{"formula": "IrCoAl2", "sg": "#123", "xc": "GGA-PBE", "formation energy from the elements [eV atom⁻¹]": -0.78}
{"formula": "CrTi4NbN6", "sg": "#164", "xc": "PET-OMat-S (machine-learned potential)", "G_VRH [GPa]": 134.7, "Young's modulus E in the Hill approximation [GPa]": 343.5, "elastic constant C11 [GPa]": 438.7, "elastic constant C12 [GPa]": 156.7, "elastic constant C13 [GPa]": 178.2, "elastic constant C33 [GPa]": 385.6}
{"formula": "CuPt-ordered In0.5Ga0.5Sb", "xc": "GGA-PBEsol", "total energy with respect to the P3m1 structure [meV/atom]": -10.54}
{"formula": "In3P2As", "sg": "#8", "case": "(001) biaxial strain, ε = -1%", "xc": "PET-OMat-S+D3(BJ) (machine-learned potential)", "strain-induced change in total energy [meV/atom]": 1.863, "average in-plane normal stress (+ tensile, − compressive) [GPa]": -1.161}
{"formula": "AuAg2Sn", "sg": "#225", "case": "using the LiAg2Sn cell parameters", "xc": "GGA-PBEsol", "remark": "without LO-TO splitting", "top zone-centre optical mode [cm^-1]": 148}
{"formula": "ordered Cd0.5Zn0.5Se0.5Te0.5", "sg": "#160", "case": "(10-10) biaxial strain, ε_∥ = -3.6%, ε_⊥ = 0", "xc": "PBE+SOC", "computed minimum direct energy gap [eV]": 0.584}
{"formula": "SnGe2SeTe2", "sg": "P3m1", "case": "+1.8% shear strain between [0001] and [1-100]", "xc": "LDA", "strain-induced change in total energy [meV/atom]": 1.174, "shear stress [GPa]": 0.823}
{"formula": "goethite (HFeO2)", "xc": "PBEsol+U", "remark": "doubtful", "m_e* [m₀]": 2.91}
{"formula": "NaCrO2", "sg": "C2/m", "xc": "r²SCAN", "cell volume per atom [Å^3/atom]": 10.1}
{"formula": "wurtzite AlN", "sg": "P63mc", "xc": "PBEsol0", "computed energy band gap [eV]": 6.07, "measured": "band gap = 6.0 eV (direct)"}
{"formula": "β-mercury(II) sulfide", "sg": "#216", "xc": "LDA", "G_VRH [GPa]": 15.91, "Young's modulus E in the Hill approximation [GPa]": 44.23, "elastic constant C11 [GPa]": 77.73, "elastic constant C12 [GPa]": 61.52, "elastic constant C44 [GPa]": 24.93, "Voigt-Reuss-Hill Poisson ratio ν_VRH": 0.390, "measured": "C11 = 81.3 GPa (β, 300 K), C12 = 62.2 GPa (β, 300 K), C44 = 26.4 GPa (cubic)"}
{"formula": "FeCl2 (iron dichloride)", "case": "two-dimensional structure", "xc": "GGA-PBEsol", "magnetic moment [Bohr magnetons per atom]": 1.33}
{"formula": "Ba4VTaO8", "sg": "#12", "xc": "r²SCAN", "computed band gap on the k-point mesh, which may exceed the true gap (0 if below 0.1 eV) [eV]": 0.00}
{"formula": "Hf2N2S", "sg": "#194", "xc": "RPBE", "bulk modulus B [GPa]": 165}
{"formula": "FePS3 (iron thiophosphate)", "sg": "#12", "xc": "rVV10", "remark": "not the ground state", "maximum atom-resolved spin moment [μ_B]": 3.183, "measured": "ordered moment = 4.52 μB (monoclinic layered, single crystal, for Fe, 2 K, single-crystal neutron diffraction)"}
{"formula": "ordered InP0.5Sb0.5", "sg": "#115", "case": "using the In2AsSb cell parameters", "xc": "PET-MAD-S 1.6 (machine-learned potential)", "lowest zone-center optical phonon frequency (negative if imaginary) [cm^-1]": 43.05}
{"formula": "NaFe2S4", "sg": "#10", "xc": "GGA-PBE", "ρ [g/cm³]": 3.350, "nearest-neighbor distance averaged over all atoms [Å]": 2.369, "lattice parameter a [Å]": 5.637, "b [Å]": 3.393, "cell parameter along the c axis [Å]": 6.813, "β angle of the conventional unit cell [°]": 90.51}
{"formula": "GeS (germanium(II) sulfide)", "case": "two-dimensional structure, using the GeSe cell parameters", "xc": "HSE06@PBE", "electron affinity (EA) [eV]": 3.28}
{"formula": "ordered Ta0.25Nb0.75P", "sg": "#25", "xc": "MACE-MPA-0+D3(BJ) (machine-learned potential)", "G_VRH [GPa]": 128.7, "Young's modulus E in the Hill approximation [GPa]": 332.1, "Voigt-Reuss-Hill Poisson ratio ν_VRH": 0.290, "v_L (polycrystal) [km s⁻¹]": 7.355, "polycrystalline transverse sound velocity [km s⁻¹]": 3.999, "Θ_D (elastic) [K]": 538.0}
{"formula": "NbAs2 (niobium diarsenide)", "sg": "#12", "xc": "PET-OMAD-S (machine-learned potential)", "cell volume per atom [Å^3/atom]": 17.8, "measured": "volume = 18.01 Å³/atom (295 K, diffraction)"}
{"formula": "SrAl2PbO6", "sg": "#44", "xc": "GGA-PBE", "ρ [g/cm³]": 6.654, "nearest-neighbor distance averaged over all atoms [Å]": 1.994, "lattice parameter a [Å]": 5.470, "b [Å]": 7.648, "cell parameter along the c axis [Å]": 5.307, "average Pb-site bond length (5 nearest neighbors) [Å]": 2.242}
{"formula": "Mg2MoAs2F", "sg": "#187", "xc": "PET-MAD-S 1.6 (machine-learned potential)", "remark": "without LO-TO splitting", "top zone-centre optical mode [cm^-1]": 607}
{"formula": "Na2NCl", "sg": "#187", "xc": "SCAN", "remark": "doubtful: it includes the strain energy of another functional's geometry", "formation energy from the elements [eV atom⁻¹]": -1.01}
{"formula": "TiBiFe2O6", "sg": "#146", "xc": "GGA-PBE", "density of states at the Fermi level [states/eV per atom]": 1.229, "DOS spin polarization near E_F [%]": 13.78, "maximum atom-resolved spin moment [μ_B]": 3.414}